Simulation summary

rVV10 run on BiSbAs2O8 in Pm, +3% uniaxial strain along [001] finished: cell volume per atom = 15 Å³/atom
GFN1-xTB (tight binding) run on CuAu-ordered GaAlAs2, -1% uniaxial strain along [100] finished: cell volume per atom = 23 Å³/atom
DFT (PBEsol) run on Al2GaP2As in Imm2 finished: cell volume per atom = 21 Å³/atom
MACE-MPA-0 (machine-learned potential) run on CuBa2TeO6 in I4/mmm, +2% biaxial strain in the (110) plane (remark: doubtful: it relaxed to a cell whose proportions differ from the given one's by over 8%) finished: cell volume per atom = 15 Å³/atom; vs experiment: unstrained CuBa2TeO6 (I4/m): volume = 13.50 Å³/atom (diffraction)
MACE-MPA-0 (machine-learned potential) run on NiLa2S4 in I4/mmm, -2% uniaxial strain along [001] finished: cell volume per atom = 22 Å³/atom
CHGNet 0.3.0+D3(BJ) (machine-learned potential) run on GaBNP in P-6m2, +1.2% biaxial strain in the (0001) plane finished: cell volume per atom = 15 Å³/atom
DFT (PBEsol) run on SnSrO3 in P3m1 finished: cell volume per atom = 14 Å³/atom; vs experiment: SnSrO3 (Pnma): volume = 13.13 Å³/atom (diffraction)
PBEsol+D3(BJ) run on alpha-LiAlO2 in R-3m finished: cell volume per atom = 8 Å³/atom; vs experiment: LiAlO2 (P41212): volume = 10.52 Å³/atom (diffraction)
SevenNet-l3i5+D3(BJ) (machine-learned potential) run on GaAlP2 in P3m1, at 1.5 GPa finished: cell volume per atom = 20 Å³/atom
r2SCAN meta-GGA run on AlCo in R-3m, spins ferromagnetic (remark: doubtful) finished: cell volume per atom = 12 Å³/atom
rigid-ion Morse (force field) run on Ti2SrBaO6 in P4mm, +1% biaxial strain in the (110) plane (remark: doubtful) finished: cell volume per atom = 13 Å³/atom
SevenNet-l3i5 (machine-learned potential) run on AlV2O4 in I41/amd, -1% biaxial strain in the (001) plane finished: cell volume per atom = 11 Å³/atom; vs experiment: unstrained AlV2O4 (Fd-3m): volume = 9.82 Å³/atom (diffraction)